a (010)-oriented RuCa2Si2 surface (C2/m) (film thickness 6.4 Å) was studied in r²SCAN, where its surface energy per unit area equals 1.33 J/m².

A freestanding sheet of GeGaSbSe (P3m1) (2 layers thick) was studied in HSE06+D3, where its calculated energy gap equals 1.13 eV.

Na3Sr3Sb2Bi (P-62m) was studied in MS1, where its hole eff. mass (directional harmonic avg.) equals 0.282 mₑ.

Within HSE06, Mo4V3 (R-3) is found to have a N(E) within ~0.4 eV of E_F of 0.602 states/eV per atom.

A (100)-oriented slab of Ga3Ta5 (~10 Å thick) was studied in HSE06, where its N(E) within ~0.2 eV of E_F equals 0.517 states/eV per atom.

a (110)-oriented Co4Ir5 surface (I4/mmm) (film thickness 11.0 Å) was studied in PBEsol (remark: not the ground state), where its N(E) within ~0.2 eV of E_F equals 1.609 states/eV per atom, its spin polarization near the Fermi level equals -9.77 % and its largest local spin magnetic moment μ_spin equals 1.273 μB.

Within PBEsol, a (010)-oriented Bi4AuPd surface (P21/c) (film thickness 10.2 Å) is found to have a work function Φ of 3.92 eV.

a (100)-oriented CuCsS surface (Cmcm) (film thickness 7.9 Å) was studied in r²SCAN, where its electron affinity (EA) equals 2.04 eV.

Within LDA, F replacing O in RuSrBa2O6 (R-3) (site fraction 1/18) (remark: not the ground state) is found to have a N(E) within ~0.4 eV of E_F of 0.425 states/eV per atom, a spin polarization near the Fermi level of 51.84 %, a net spin magnetization integrated over the cell of 6.386 μB and a largest local spin magnetic moment μ_spin of 1.397 μB.

Within MACE-MPA-0 (machine-learned potential), P substituting for Te (site 1 of 3) in VPd3Te8 (C2/m) (1 in 24) (remark: not the ground state) is found to have a ΔE_sub of 0.74 eV.

Within r²SCAN, IrSr2O4 (I4/mmm) is found to have an average volume per atom of 13.8 Å3/atom. Measurements on IrSr2O4 (I41/acd) find a volume of 13.89 Å³/atom (diffraction).

Within r²SCAN, Na substituting for Hg in cinnabar-type HgSe (P3221) (1 in 12) is found to have a unit-cell edge length a of 4.323 Å, a c-axis lattice parameter of 10.03 Å, a mean distance between the dopant and its 2 nearest neighbours of 2.833 Å and a lattice volume change on a per-atom basis of -3.218 %.

Within r²SCAN+rVV10, Li2Ta5NbO16 (Pc) is found to have an average volume per atom of 11.3 Å3/atom.

Zr replacing Y in Al2Au8Y (C2/m) (site fraction 1/4) was studied in HSE06, where its ΔE_sub equals 1.43 eV.

Within r²SCAN, a neutral missing N atom (site 1 of 3) in Ga6N3P2As (Pm) (24-atom cell, μ_i = μ_i(pure element)) is found to have an E_form of 2.48 eV.

Within HSE06, Co replacing Cu in eta-Cu2Ti4O (site fraction 1/8) is found to have a ΔE_sub of -0.51 eV.

Ti replacing Al (site 1 of 2) in TaAlBa2O6 (R-3m) (site fraction 1/4) was studied in r²SCAN, where its net spin magnetization integrated over the cell equals 1 μB and its largest local spin magnetic moment μ_spin equals 0.577 μB.

A neutral missing La atom in AuNi4La2Sb3 (P-4m2) (30 atoms/cell) was studied in r²SCAN+rVV10, where its N(E) within ~0.4 eV of E_F equals 0.609 states/eV per atom.

A neutral Te vacancy (3-fold site) in Ca2NiTe4O10Cl2 (P-1) (38-atom cell) was studied in r²SCAN, where its net spin magnetization integrated over the cell equals 4 μB and its largest local spin magnetic moment μ_spin equals 0.917 μB.

a (010)-oriented SnBaS3 surface (Pnma) (film thickness 7.9 Å) was studied in r²SCAN, where its electron affinity (EA) equals 3.94 eV.

The (100) surface of YNiAl2 (Cmmm) (8.3 Å film) was studied in PBEsol, where its work function Φ equals 4.16 eV.

A neutral missing S atom (next to 2 Sn and 1 Ti) in SnTi2HfS8 (P2/m) (24-atom cell, μ_i = μ_i(pure element)) was studied in rev-vdW-DF2, where its E_form equals 1.31 eV.

Within PBEsol, I replacing S in chalcopyrite GaCuS2 (I-42d) (site fraction 1/16) is found to have a ΔE_sub of 2.21 eV.

Within r²SCAN, Pd4Y3Mg (P4/mmm) is found to have a N(E) within ~0.4 eV of E_F of 0.490 states/eV per atom.

Within PBEsol, Al2Ga3P3Sb2 (Imm2) is found to have an average volume per atom of 23.3 Å3/atom.

Within r²SCAN, Zn replacing Mg (10-fold site) in SnAuMg4 (R-3m) (site fraction 1/16) is found to have a N(E) within ~0.4 eV of E_F of 0.356 states/eV per atom.

Pt substituting for Cu in chalcostibite CuSbS2 (Pnma) (1 in 8) was studied in PBEsol, where its ΔE_sub equals 0.98 eV.

Within r²SCAN, ZnAl2Se4 (I-42m) is found to have an average volume per atom of 24.0 Å3/atom. As measured, ZnAl2Se4 (I-4) has a volume of 23.58 Å³/atom (diffraction).

Zn replacing Pd (next to 7 Mg, 6 Pd and 1 Sn) in SnPd6Mg5 (P2/m) (site fraction 1/12) was studied in WC, where its N(E) within ~0.4 eV of E_F equals 0.351 states/eV per atom.

AgCl (R3m) was studied in PBEsol, where its formation energy from the elements equals -0.41 eV per atom. As measured, AgCl (cerargyrite, Fm-3m) has a formation enthalpy of -127.07 kJ/mol (298 K).

Y3Te2Se (I4/mmm) was studied in PBEsol, where its N(E) within ~0.2 eV of E_F equals 0.490 states/eV per atom.

a (11-20)-oriented TlYSSe surface (P63mc) (film thickness 8.0 Å) was studied in HSE06, where its calculated min. direct gap equals 2.763 eV.